PbxFe1−xS (x = 0.75) (Fm-3m), random substitutional alloy / r2SCAN+rVV10 (remark: The cell didn't keep the structure that is given, since its atoms lie 0.40 Å (rms) from their sites and it was strained by 4%, so its values are those of a distorted form) / volume per atom: 24.5 Å3/atom
wurtzite zinc sulfide / r2SCAN meta-GGA / volume per atom: 19.6 Å3/atom [experiment: volume 19.81 Å³/atom (diffraction)]
Ag2Al2Te3Se (C2) / r2SCAN+rVV10 / volume per atom: 28.7 Å3/atom
NixCr1−xO (x = 0.75) (Fm-3m), random substitutional alloy / r2SCAN+U (remark: The cell didn't keep the structure that is given, since it was strained by 4%, so its values are those of a distorted form) / volume per atom: 9.6 Å3/atom
CdSnxGe1−xAs2 (x = 0.65) (I-42d), random substitutional alloy / r2SCAN+rVV10 / volume per atom: 26.9 Å3/atom
InxSb1−xP (x = 0.873) (F-43m), random substitutional alloy / r2SCAN+rVV10 / volume per atom: 25.7 Å3/atom
Bi2O2Te0.5Se0.5 (I4/mmm), random alloy / r2SCAN meta-GGA (remark: The cell didn't keep the structure that is given, since the atoms of one kind of site moved 0.09 Å together, so its values are those of a distorted form) / volume per atom: 19.8 Å3/atom
molybdenum trioxide (Cmcm) / r2SCAN+rVV10 / volume per atom: 12.3 Å3/atom [experiment: MoO3 (Pnma): volume 12.69 Å³/atom (diffraction)]
Fe0.25Mn0.75Pt (P4/mmm), random alloy / r2SCAN meta-GGA (remark: One of its two starts of the spins gave no result, and may have been far lower, so its energies are only upper limits) / volume per atom: 14.8 Å3/atom
LiNb3O8 (P21/c) / r2SCAN meta-GGA / volume per atom: 11.5 Å3/atom [experiment: volume 11.40 Å³/atom (diffraction)]
YxMg1−xB2 (x = 0.5) (P6/mmm), random substitutional alloy / r2SCAN meta-GGA / volume per atom: 11.0 Å3/atom
LaRu2As2 (I4/mmm) / r2SCAN meta-GGA / volume per atom: 19.1 Å3/atom
MgTixGe1−xO3 (x = 0.625) (R-3), random substitutional alloy / r2SCAN meta-GGA / volume per atom: 10.0 Å3/atom
Ga0.875Mo0.125P (F-43m), random alloy / r2SCAN meta-GGA / volume per atom: 20.4 Å3/atom
PbTe1−xSex (x = 0.743) (Fm-3m), random substitutional alloy / r2SCAN+rVV10 / volume per atom: 30.3 Å3/atom
tetragonal lutetium pyrogermanate / r2SCAN meta-GGA / volume per atom: 12.6 Å3/atom [experiment: volume 12.43 Å³/atom (diffraction)]